First-principles data

We ran r2SCAN-L on cubic Laves phase Co2Zr (ε_biax = +1% in the (001) plane) and found that its volume per atom is 13.6 Å^3/atom. Experimentally, unstrained Co2Zr (Fd-3m) has a volume of 13.89 Å³/atom (diffraction). We ran PET-OMat-S (machine-learned potential) on MgO (space group R3m) and found that its volume per atom is 12.3 Å^3/atom. In experiments on MgO (Fm-3m), the volume is 9.33 Å³/atom (diffraction).